DFT results

* Zr4WZn3 (space group P4/mmm), Ni substituting for Zn (next to 1 W, 5 Zn and 8 Zr), 1 in 12: HISS density of states N(E) averaged over approximately E_F ± 0.4 eV 0.569 states/eV per atom
* Mn-Co-Al compound MnCo3Al2 (space group P4/mmm): DFT-PBEsol elastic constant C13 155.8 GPa, elastic constant C33 294.7 GPa, elastic constant C44 151.2 GPa, maximum site-projected spin moment 2.570 μB, Poisson's ratio (Hill) 0.261, longitudinal wave velocity of the polycrystalline aggregate 7.119 km s⁻¹
* BaRuZnP (space group P4/nmm): hybrid DFT (HSE06) computed VBM–CBM gap 0.00 eV
* titanium platinum telluride (TiPtTe4) (space group P-3m1), neutral V_Te center (next to 3 Pt), supercell size: 24 atoms: DFT-PBEsol density of states N(E) averaged over approximately E_F ± 0.4 eV 0.566 states/eV per atom
* iridium bismuth oxide (IrBiO4) (space group P21/c), (001) surface plane, thickness t = 3.7 Å: DFT (r2SCAN) EA 4.66 eV
* magnesium zinc oxide (MgZnO2) (space group Pmma), (100) surface plane, thickness t = 10.6 Å: HSE12 computed VBM–CBM gap 4.43 eV; vs observed: MgZnO2 (alloy, P63mc): band gap = 4.5 eV (film)
* Cu-Al compound CuAl3 (space group R-3m), (11-20) surface plane, thickness t = 7.0 Å: optB86b-vdW (remark: doubtful: it includes the strain energy of another functional's geometry) surface formation energy 1.17 J/m^2
* Sc-Pt-Cu-Ga compound Sc4PtCu2Ga (space group R-3m), (10-10) surface plane, thickness t = 6.6 Å: rev-vdW-DF2 (remark: doubtful: it includes the strain energy of another functional's geometry) surface formation energy 1.62 J/m^2
* TaMn2Si (space group Fm-3m), (110) surface, 4.1 Å film: DFT (r2SCAN) density of states N(E) averaged over approximately E_F ± 0.2 eV 0.787 states/eV per atom, degree of spin polarisation around E_F 9.77 %, maximum site-projected spin moment 2.561 μB
* wurtzite-stannite Cu2HgSiS4, Mo_Si center, site fraction 1/4: DD-r²SCANH computed widest gap in the density of states around E_F 1.264 eV, computed gap between the highest occupied and lowest unoccupied levels 1.264 eV, net spin magnetization integrated over the cell 2 μB, maximum site-projected spin moment 1.295 μB
* Ga4SiO8 (space group C2/m): HISS computed lowest direct bandgap 5.798 eV
* yttrium tantalum selenide (YTaSe4) (space group C2/c): r²SCAN-L (remark: doubtful: it includes the strain energy of another functional's geometry) formation energy per atom -1.24 eV per atom
* lanthanum gold germanide (La2AuGe) (space group Fm-3m), (110) surface plane, thickness t = 10.5 Å: HISS+SOC WF 2.98 eV
* Ca-Mg-La compound CaMg6La (space group P-6m2): r²SCAN+SOC density of states N(E) averaged over approximately E_F ± 0.4 eV 0.698 states/eV per atom
* GaAl5As3Sb3 (space group P3m1), Si_As center (next to 3 Al and 1 Ga), site fraction 1/12: DFT (r2SCAN) cell length a 4.181 angstrom, length of lattice vector c 20.67 angstrom, mean distance between the dopant and its 4 nearest neighbours 2.440 angstrom, relative variation of the volume per atom -0.083 %
* Mn-Ni-Sn compound MnNiSn (space group F-43m), (110) surface plane, thickness t = 10.2 Å: DFT-PBEsol density of states N(E) averaged over approximately E_F ± 0.2 eV 0.588 states/eV per atom, maximum site-projected spin moment 3.738 μB